First-principles data

Q: What does PBE give for cubic scandium mononitride (applied [001]–[110] shear of +1.5%) (remark: without LO-TO splitting)?
A: The ω_max(Γ) is 286 cm^-1.
In experiments on ScN (Fm-3m), the highest zone-centre phonon is 340.7 cm⁻¹ (film, spectroscopic ellipsometry).

Q: What does LDA give for an isolated sheet of CuSnO2?
A: The calculated energy band gap is 0.00 eV.